{"compound": "breithauptite (NiSb)", "space_group": "P6_3/mmc", "method": "GGA-PBEsol", "D(E) averaged from about 0.2 eV below to about 0.2 eV above EF [states/eV per atom]": 0.503, "mean Fermi velocity ⟨vF⟩ [10⁵ m/s]": 6.212, "polycrystalline shear modulus in the Voigt-Reuss-Hill approximation [GPa]": 56.45, "polycrystalline Young's modulus (Hill) [GPa]": 147.8, "elastic stiffness constant C11 [GPa]": 196.0, "elastic stiffness constant C12 [GPa]": 105.4}
{"compound": "cubic AuIn2", "space_group": "Fm-3m", "method": "r²SCAN", "D(E) averaged from about 0.2 eV below to about 0.2 eV above EF [states/eV per atom]": 0.333, "mean Fermi velocity ⟨vF⟩ [10⁵ m/s]": 11.99}
{"compound": "trigonal PtAg2", "space_group": "P-3m1", "system": "constrained to the PtCu2 lattice", "method": "PW91+SOC", "D(E) averaged from about 0.2 eV below to about 0.2 eV above EF [states/eV per atom]": 0.294, "mean Fermi velocity ⟨vF⟩ [10⁵ m/s]": 9.815}
{"compound": "trigonal Ga3Ni2", "space_group": "P-3m1", "method": "r²SCAN", "D(E) averaged from about 0.2 eV below to about 0.2 eV above EF [states/eV per atom]": 0.259}
{"compound": "CrB-type NbB", "method": "GGA-PBEsol", "D(E) averaged from about 0.2 eV below to about 0.2 eV above EF [states/eV per atom]": 0.236, "mean Fermi velocity ⟨vF⟩ [10⁵ m/s]": 5.987, "intraband plasma frequency ωp (isotropic average) [eV]": 4.886, "direction-averaged ρλ [10⁻¹⁶ Ω m²]": 13.82}
{"compound": "bcc Ta", "system": "(001) in-plane biaxial strain of +0.5%", "method": "GGA-PBE", "D(E) averaged from about 0.2 eV below to about 0.2 eV above EF [states/eV per atom]": 1.359, "mean Fermi velocity ⟨vF⟩ [10⁵ m/s]": 5.836, "intraband plasma frequency ωp (isotropic average) [eV]": 8.678, "intraband plasma frequency ωp (E ∥ ab) [eV]": 8.635, "c-axis Drude plasma frequency [eV]": 8.763, "direction-averaged ρλ [10⁻¹⁶ Ω m²]": 4.316, "experimental value": "unstrained Ta (Im-3m): plasma energy = 7.2 eV (295 K, Drude fit), plasma energy = 6.2 eV"}
{"compound": "W2MoN3", "space_group": "P-6m2", "method": "LDA", "D(E) averaged from about 0.2 eV below to about 0.2 eV above EF [states/eV per atom]": 0.527}
{"compound": "trigonal WMoCAl", "space_group": "P3m1", "system": "constrained to the WMoCSi lattice", "method": "GGA-PBE", "D(E) averaged from about 0.2 eV below to about 0.2 eV above EF [states/eV per atom]": 0.501, "mean Fermi velocity ⟨vF⟩ [10⁵ m/s]": 3.681}
{"compound": "tetragonal HfPd2Si2", "space_group": "I4/mmm", "system": "constrained to the HfNi2Si2 lattice", "method": "WC", "D(E) averaged from about 0.2 eV below to about 0.2 eV above EF [states/eV per atom]": 0.464}
{"compound": "tetragonal VAl3", "space_group": "I4/mmm", "system": "constrained to the NbAl3 lattice", "method": "PBE+SOC", "D(E) averaged from about 0.2 eV below to about 0.2 eV above EF [states/eV per atom]": 0.226, "mean Fermi velocity ⟨vF⟩ [10⁵ m/s]": 2.048}
{"compound": "Mo2GeSi", "space_group": "Fm-3m", "method": "LDA", "D(E) averaged from about 0.2 eV below to about 0.2 eV above EF [states/eV per atom]": 1.115, "mean Fermi velocity ⟨vF⟩ [10⁵ m/s]": 4.525}
{"compound": "D022 HfAl3", "space_group": "I4/mmm", "method": "RPBE", "D(E) averaged from about 0.2 eV below to about 0.2 eV above EF [states/eV per atom]": 0.323, "mean Fermi velocity ⟨vF⟩ [10⁵ m/s]": 6.485}
{"compound": "tetragonal HfNb2N3", "space_group": "I4/mmm", "system": "constrained to the HfZr2N3 lattice", "method": "r²SCAN", "D(E) averaged from about 0.2 eV below to about 0.2 eV above EF [states/eV per atom]": 0.355, "intraband plasma frequency ωp (isotropic average) [eV]": 7.086, "intraband plasma frequency ωp (E ∥ ab) [eV]": 8.630, "c-axis Drude plasma frequency [eV]": 1.283, "direction-averaged ρλ [10⁻¹⁶ Ω m²]": 8.474, "ρ0λ within the basal plane [10⁻¹⁶ Ω m²]": 5.718}
{"compound": "CsCl-type CaCd", "method": "GGA-PBE", "D(E) averaged from about 0.2 eV below to about 0.2 eV above EF [states/eV per atom]": 0.719, "polycrystalline shear modulus in the Voigt-Reuss-Hill approximation [GPa]": 19.36, "polycrystalline Young's modulus (Hill) [GPa]": 48.27, "elastic stiffness constant C11 [GPa]": 46.48, "elastic stiffness constant C12 [GPa]": 24.36, "elastic stiffness constant C44 [GPa]": 28.16}
{"compound": "tetragonal TaAl", "space_group": "P4/mmm", "method": "PW91", "D(E) averaged from about 0.2 eV below to about 0.2 eV above EF [states/eV per atom]": 0.348, "mean Fermi velocity ⟨vF⟩ [10⁵ m/s]": 5.439}
{"compound": "NiAs-type SnCu", "space_group": "P6_3/mmc", "system": "uniaxial strain ε = +2% along [0001]", "method": "PW91", "D(E) averaged from about 0.2 eV below to about 0.2 eV above EF [states/eV per atom]": 0.345, "mean Fermi velocity ⟨vF⟩ [10⁵ m/s]": 11.55, "strain energy [meV/atom]": 2.661, "uniaxial stress (+ tensile, − compressive) [GPa]": 2.127}
{"compound": "AlB2-type MoB2", "method": "r²SCAN", "D(E) averaged from about 0.2 eV below to about 0.2 eV above EF [states/eV per atom]": 0.470, "mean Fermi velocity ⟨vF⟩ [10⁵ m/s]": 6.771}
{"compound": "211 MAX phase V2AlC", "method": "r²SCAN", "D(E) averaged from about 0.2 eV below to about 0.2 eV above EF [states/eV per atom]": 0.543}
{"compound": "alpha-Sn", "system": "(001) in-plane biaxial strain of -3%", "method": "r²SCAN", "D(E) averaged from about 0.2 eV below to about 0.2 eV above EF [states/eV per atom]": 0.032, "strain energy [meV/atom]": 14.81, "average of the two in-plane principal stresses (tension taken as positive) [GPa]": -2.316}
{"compound": "hexagonal ZrB2", "space_group": "P6/mmm", "system": "constrained to the TiB2 lattice", "method": "GGA-PBE", "D(E) averaged from about 0.2 eV below to about 0.2 eV above EF [states/eV per atom]": 0.095}
{"compound": "cubic TiAu2Al", "space_group": "Fm-3m", "system": "constrained to the TiCu2Al lattice", "method": "optB88-vdW", "D(E) averaged from about 0.2 eV below to about 0.2 eV above EF [states/eV per atom]": 0.485, "mean Fermi velocity ⟨vF⟩ [10⁵ m/s]": 5.052}
{"compound": "niccolite (NiAs)", "system": "pressurized to 2 GPa", "method": "GGA-PBEsol", "D(E) averaged from about 0.2 eV below to about 0.2 eV above EF [states/eV per atom]": 0.542, "mean Fermi velocity ⟨vF⟩ [10⁵ m/s]": 5.918, "polycrystalline shear modulus in the Voigt-Reuss-Hill approximation [GPa]": 55.09, "polycrystalline Young's modulus (Hill) [GPa]": 148.6, "elastic stiffness constant C11 [GPa]": 224.8, "elastic stiffness constant C12 [GPa]": 144.5}
{"compound": "trigonal TiMoN", "space_group": "P3m1", "method": "PW91", "D(E) averaged from about 0.2 eV below to about 0.2 eV above EF [states/eV per atom]": 0.404, "mean Fermi velocity ⟨vF⟩ [10⁵ m/s]": 4.897}
{"compound": "B2 MgLa", "space_group": "Pm-3m", "system": "uniaxial strain ε = +1% along [001]", "method": "r²SCAN", "D(E) averaged from about 0.2 eV below to about 0.2 eV above EF [states/eV per atom]": 1.016, "mean Fermi velocity ⟨vF⟩ [10⁵ m/s]": 3.473, "intraband plasma frequency ωp (isotropic average) [eV]": 3.557, "intraband plasma frequency ωp (E ∥ ab) [eV]": 3.527, "c-axis Drude plasma frequency [eV]": 3.614, "direction-averaged ρλ [10⁻¹⁶ Ω m²]": 16.01}
{"compound": "trigonal Al3PN2", "space_group": "P3m1", "method": "GGA-PBE", "D(E) averaged from about 0.2 eV below to about 0.2 eV above EF [states/eV per atom]": 0.110}
{"compound": "hexagonal MgB2", "method": "GGA-PBEsol", "D(E) averaged from about 0.2 eV below to about 0.2 eV above EF [states/eV per atom]": 0.233, "mean Fermi velocity ⟨vF⟩ [10⁵ m/s]": 8.437, "polycrystalline shear modulus in the Voigt-Reuss-Hill approximation [GPa]": 119.1, "polycrystalline Young's modulus (Hill) [GPa]": 283.1, "elastic stiffness constant C11 [GPa]": 428.0, "elastic stiffness constant C12 [GPa]": 59.74, "experimental value": "shear modulus = 115.6 GPa (polycrystal, 295 K, resonant ultrasound spectroscopy), Young's modulus = 385 GPa (single crystal, 60 mN load, inclusion grains in sintered sample, nanoindentation)"}
{"compound": "trigonal HfZr2CN2", "space_group": "P-3m1", "system": "constrained to the HfNb2CN2 lattice", "method": "WC", "D(E) averaged from about 0.2 eV below to about 0.2 eV above EF [states/eV per atom]": 0.264}
{"compound": "tetragonal TiCu", "space_group": "P4/mmm", "system": "constrained to the TiAl lattice", "method": "GGA-PBEsol", "D(E) averaged from about 0.2 eV below to about 0.2 eV above EF [states/eV per atom]": 1.355, "mean Fermi velocity ⟨vF⟩ [10⁵ m/s]": 3.504, "spin polarization near EF [%]": -0.70, "intraband plasma frequency ωp (isotropic average) [eV]": 5.756, "intraband plasma frequency ωp (E ∥ ab) [eV]": 6.116, "c-axis Drude plasma frequency [eV]": 4.959}
{"compound": "hexagonal Ta2NbN3", "space_group": "P-6m2", "method": "GGA-PBEsol", "D(E) averaged from about 0.2 eV below to about 0.2 eV above EF [states/eV per atom]": 0.060, "polycrystalline shear modulus in the Voigt-Reuss-Hill approximation [GPa]": 248.3, "polycrystalline Young's modulus (Hill) [GPa]": 604.1, "elastic stiffness constant C11 [GPa]": 652.1, "elastic stiffness constant C12 [GPa]": 216.3, "elastic stiffness constant C13 [GPa]": 156.1}
{"compound": "Au", "method": "GGA-PBEsol", "D(E) averaged from about 0.2 eV below to about 0.2 eV above EF [states/eV per atom]": 0.284, "mean Fermi velocity ⟨vF⟩ [10⁵ m/s]": 13.35, "polycrystalline shear modulus in the Voigt-Reuss-Hill approximation [GPa]": 23.78, "polycrystalline Young's modulus (Hill) [GPa]": 68.26, "elastic stiffness constant C11 [GPa]": 193.7, "elastic stiffness constant C12 [GPa]": 167.3, "experimental value": "shear modulus = 27 GPa, Young's modulus = 80 GPa (fcc, 298 K), C11 = 186 GPa (single crystal, 298 K, adiabatic), C12 = 157 GPa (fcc, single crystal, 298 K)"}
{"compound": "TaTiMo", "space_group": "P3m1", "method": "optB88-vdW", "D(E) averaged from about 0.2 eV below to about 0.2 eV above EF [states/eV per atom]": 1.165}
{"compound": "cubic Na", "space_group": "Im-3m", "method": "GGA-PBE", "D(E) averaged from about 0.2 eV below to about 0.2 eV above EF [states/eV per atom]": 0.457, "mean Fermi velocity ⟨vF⟩ [10⁵ m/s]": 10.74, "intraband plasma frequency ωp (isotropic average) [eV]": 6.037, "direction-averaged ρλ [10⁻¹⁶ Ω m²]": 13.98, "experimental value": "plasma energy = 5.91 eV (from optical plasma edge, core polarisation neglected)"}